Formula	Space group	Case	lab value	Functional	Remark	Result
Au4 In2 Rb1	I4/mcm	+0.8% uniaxial strain along [001]	-	r2SCAN meta-GGA	-	mean transverse strain -0.396 %
Nb1 Ru2 Ti1	P4/mmm	-	-	DFT (PBEsol)	-	bulk modulus 245 GPa
Ni1 Ru1 Si2	P4/mmm	-	-	DFT (PBEsol)	-	density of states within about 0.2 eV of the Fermi level 0.339 states/eV per atom; Drude plasma energy (mean over directions) 5.106 eV; Drude plasma energy (in the basal plane) 5.639 eV; Drude plasma energy (along c) 3.822 eV; resistivity times mean free path, ρλ (mean over directions) 12.83 10⁻¹⁶ Ω m²; resistivity times mean free path, ρλ (in the basal plane) 10.81 10⁻¹⁶ Ω m²
SbNbTe4	P-6m2	-	-	rVV10	-	lattice constant a 3.840 Å; lattice constant c 14.54 Å; density 6.482 g/cm³; mean distance to the nearest neighbour 2.970 Å
InGa2Al3P6	Pm	+0.5% biaxial strain in the (010) plane	-	DFT (PBEsol)	-	hole mass (harmonic mean over directions) 0.309 m_e; energy relative to the unstrained cell 0.508 meV/atom; mean in-plane stress, positive in tension 0.835 GPa
Cd3 Pb1 Te4	R3m	-	-	DFT (PBEsol)	-	volume 36.9 Å³ per atom
Cd5 S3 Se3 Zn1	P3m1	+0.5% biaxial strain in the (0001) plane	-	DFT-LDA	-	volume 24.5 Å³ per atom
Mo1 S2 Se2 W1	-	two-dimensional (2D) nanosheet, +1.6% biaxial strain in its plane	-	Stillinger-Weber (force field)	-	energy relative to the unstrained cell 6.430 meV/atom; mean in-plane stress, positive in tension 2.084 N/m
NaGeI3	P21/m	-	-	SCAN	doubtful: it includes the strain energy of another functional's geometry	formation energy -0.85 eV per atom
CsAu2Br3	Cmcm	on the lattice of CsAu2I3	-	DFT (PBE)	-	calculated smallest direct gap 1.517 eV
willemite-II Si3N4	-	-1% uniaxial strain along [001]	unstrained Si3N4 (P63/m): volume = 10.39 Å³/atom (200 K, diffraction)	GFN1-xTB (tight binding)	-	volume 10.4 Å³ per atom
Mo1 N2 Ru2 Zr1	P4mm	-	-	DFT (PBE)	-	volume 12.9 Å³ per atom
Cr2 Se3	R-3	+0.75% uniaxial strain along [0001]	unstrained Cr2 Se3 (R-3): volume = 19.49 Å³/atom (diffraction)	DFT (PBEsol)	-	volume 18.5 Å³ per atom
MoPdGe	P4/nmm	-	-	PET-OMAD-S (machine-learned potential)	-	elastic constant C11 203.5 GPa; elastic constant C12 200.0 GPa; elastic constant C13 125.6 GPa; elastic constant C33 334.2 GPa; elastic constant C44 -43.02 GPa
Ge1 In6 N8 Zn1	P3m1	-	-	SevenNet-0 (machine-learned potential)	-	bulk modulus 119 GPa
rock-salt LiCl	Fm-3m	-	-	r2SCAN+D3(BJ)	-	energy relative to the I4/mmm structure -82.78 meV/atom